Computed values

BaMn2P2 (P-3m1)
functional: DFT (r2SCAN)
max. atomic moment: 3.91 μB
J_s: 0.00 T
ferromagnetic stabilization energy relative to the lowest competing magnetic order: -329 meV per magnetic atom
expt.: BaMn2P2 (ThCr2Si2-type tetragonal, I4/mmm): ordered moment 4.2 μB (powder, for Mn, neutron diffraction)

RbCrCl3 (C2/c)
functional: r2SCAN+U
max. atomic moment: 3.43 μB
J_s: 0.00 T
ferromagnetic stabilization energy relative to the lowest competing magnetic order: -31 meV per magnetic atom

ordered GdBr0.5Cl1.5 (P3m1)
functional: DFT (r2SCAN)
remark: the magnetic order is undecided
max. atomic moment: 7.30 μB
J_s: 1.09 T
ferromagnetic stabilization energy relative to the lowest competing magnetic order: 0.0 meV per magnetic atom

Sc7TiZr (Ama2)
functional: DFT (r2SCAN)
remark: the magnetic order is undecided
max. atomic moment: 0.69 μB
J_s: 0.15 T
absolute value of the spin polarization at E_F: 9 %
ferromagnetic stabilization energy relative to the lowest competing magnetic order: -10 meV per magnetic atom

CrRe3B2 (Cmcm)
functional: DFT (r2SCAN)
max. atomic moment: 1.08 μB
J_s: 0.00 T
absolute value of the spin polarization at E_F: 0.0 %
ferromagnetic stabilization energy relative to the lowest competing magnetic order: -7 meV per magnetic atom

Ba5Tl2Bi (I4/mcm)
functional: r2SCAN+rVV10
max. atomic moment: 0.13 μB
J_s: 0.03 T
absolute value of the spin polarization at E_F: 75 %
ferromagnetic stabilization energy relative to the lowest competing magnetic order: 49.8 meV per magnetic atom

CaN (R-3m)
functional: DFT (r2SCAN)
remark: the magnetic order is undecided
max. atomic moment: 0.87 μB
J_s: 0.00 T
absolute value of the spin polarization at E_F: 0.0 %
ferromagnetic stabilization energy relative to the lowest competing magnetic order: -2 meV per magnetic atom

CuFe2Ge2 (Pmma)
functional: DFT (PBE)
max. atomic moment: 1.52 μB
J_s: 0.00 T
absolute value of the spin polarization at E_F: 0.0 %
ferromagnetic stabilization energy relative to the lowest competing magnetic order: -52 meV per magnetic atom

Fe2Mn3O8 (C2/m)
functional: r2SCAN+U
max. atomic moment: 3.62 μB
J_s: 0.00 T
ferromagnetic stabilization energy relative to the lowest competing magnetic order: -153 meV per magnetic atom

AsPtPu (P6_3/mmc)
functional: DFT (r2SCAN)
max. atomic moment: 4.99 μB
J_s: 0.00 T
absolute value of the spin polarization at E_F: 0.0 %
ferromagnetic stabilization energy relative to the lowest competing magnetic order: -17 meV per magnetic atom

BNiPt3Sr (P6/mmm)
functional: DFT (r2SCAN)
max. atomic moment: 0.76 μB
J_s: 0.00 T
absolute value of the spin polarization at E_F: 0.0 %
ferromagnetic stabilization energy relative to the lowest competing magnetic order: -2 meV per magnetic atom

SrLaNiRuO6 (R3)
functional: r2SCAN+U
max. atomic moment: 1.67 μB
J_s: 0.00 T
ferromagnetic stabilization energy relative to the lowest competing magnetic order: -20 meV per magnetic atom